Calculated properties

SnPd₆Sc (space group #225) / DFT-r2SCAN / net magnetic moment μ: 0.00 Bohr magnetons per atom
SnO (space group #63) / r2SCAN+rVV10 / V/N: 18.0 Å³ per atom; vs experiment: SnO (P4/nmm): volume = 18.13 Å³/atom (296 K, diffraction)